Computed values

compound & symmetry & system & theory & remark & result & experiment \\
\hline
wurtzite ZnTe & P63mc & - & PBE & - & c$_{33}$ 86.91 GPa; c$_{44}$ 18.20 GPa; ν (Hill average) 0.308; longitudinal sound speed in the polycrystalline material 3.718 km/s; shear sound speed (polycrystalline) 1.958 km/s; θ$_D$ from elastic constants 209.0 K & ZnTe (F-43m): Poisson's ratio 0.31, longitudinal speed of sound 3.8 km/s (298 K), Debye temperature 225 K (from low-temperature elastic constants, on a single crystal) \\
Sr$_2$FeNiO$_6$ & P4/mmm & - & rSCAN & doubtful & net magnetic moment μ 0.4 μ_B/atom & SrFe0.5Ni0.5O3 (alloy, Pm-3m): saturation moment per atom 0.36 μB (5 K, SQUID magnetometry) \\
WMoSSe3 & Pmn21 & +1% biaxial strain in the (010) plane & PBE+D3(BJ) & - & theoretical energy band gap 0.7 eV & - \\
WRe & Cmmm & - & r2SCAN & - & atomic volume 15 Å^3/atom & - \\
TiWO$_5$ & I4mm & - & PBEsol & - & theoretical energy band gap 0.7 eV & - \\
SnGe3 & P3m1 & -0.8% biaxial strain in the (0001) plane & GFN1-xTB (tight binding) & - & energy relative to the unstrained structure 1.198 meV/atom; direction-averaged in-plane stress σ$_{ip}$ (positive for tension) -0.917 GPa & - \\
B$_2$AsSb & P3m1 & -0.8% equibiaxial strain in (0001) & HSE06@PBE & - & theoretical E$_g$ (direct) 1.861 eV & - \\
Pt$_6$SnGeSi & P$\bar{6}$ & - & PBE+SOC & - & density of states within about 0.2 eV of the Fermi energy 0.207 states/eV per atom & - \\